1. copper germanium sulphide in P31: HSE06 calculated band gap 1.06 eV [expt.: Cu2GeS3 (Cc): band gap 1.65 eV (powder, 295 K, quantum-efficiency edge)]
2. MnPt3O6 in Cmmm: r2SCAN+U largest site-resolved magnetic moment 4.29 μ_B, net magnetization 0.00 T, energy advantage of parallel spin alignment over the best alternative arrangement -13 meV per magnetic atom
3. CoZrBr6 in P21: r2SCAN+U calculated smallest direct gap 2.82 eV
4. RbNi4Si2 in R-3m, spin-paired calculation: r2SCAN compression modulus 79 GPa
5. RbHgSb in P-6m2: HSEsol V/N 36.5 Å3/atom
6. Li5Ni3N3 in P-62m: r2SCAN G 51 GPa, modulus of elasticity 126 GPa
7. disulphur dichloride in Fdd2: r2SCAN+D4 E_latt 43.9 kJ mol⁻¹
8. PtIrF8 in P21: PBE net spin moment 0.00 μ_B/atom
9. Mg2Ti2NbN5 in I41/a: r2SCAN calculated band gap 0.00 eV
10. chalcocyanite (cupric sulfate): r2SCANh calculated band gap 2.82 eV
11. Ti8Ge in P-62m: r2SCAN net spin moment 0.02 μ_B/atom
12. Y4Pt3 in I-43d: PBE V/N 23.9 Å3/atom
13. potassium bromoplatinite in P4/mmm: PBE V/N 36.0 Å3/atom
14. Cu2CdGeTe4 in I-42m: r2SCAN+rVV10 D_calc 6.06 g/cm^3, energy relative to the most stable decomposition products 13 meV atom⁻¹, E_coh 3.16 eV per atom [expt.: density 6.05 g/cm³ (tetragonal)]
15. K2NaCoCl6 in C2/m: HSE06 calculated smallest direct gap 3.56 eV
16. double perovskite Sr2ScReO6: r2SCAN D_calc 6.50 g/cm^3, energy relative to the most stable decomposition products -28 meV atom⁻¹, E_coh 6.17 eV per atom
17. Pt2MnGa in I4/mmm, transition: Curie: r2SCAN linear response, Monte Carlo linear-response Curie temperature T_C 389 K
18. SiB2O5 in Fdd2, spin-paired calculation: PBE D_calc 1.08 g/cm^3, E_coh 6.58 eV per atom
19. wurtzite-derived BeCN2: HSE06 calculated smallest direct gap 7.17 eV
20. ilmenite-type sodium manganese trichloride, double counting: following, kelvin: 600: PBEsol+DMFT at 600 K mean persistent Mn moment (DMFT) 4.9 μ_B
21. Li3ScTiS5 in Cm: HSE06 calculated band gap 1.27 eV
22. Sr2CrMn2As2O2 in I4/mmm: r2SCAN D_calc 5.43 g/cm^3, energy relative to the most stable decomposition products -44 meV atom⁻¹, E_coh 4.46 eV per atom
23. MnFe4 in R-3m: r2SCAN largest site-resolved magnetic moment 3.42 μ_B, net magnetization 2.74 T, absolute spin polarisation at the Fermi level 63 %, energy advantage of parallel spin alignment over the best alternative arrangement 42 meV per magnetic atom
24. NaMn2F6 in Pc: r2SCAN+U D_calc 3.47 g/cm^3, energy relative to the most stable decomposition products 34 meV atom⁻¹, DOS(E_F) 0.13 per eV per atom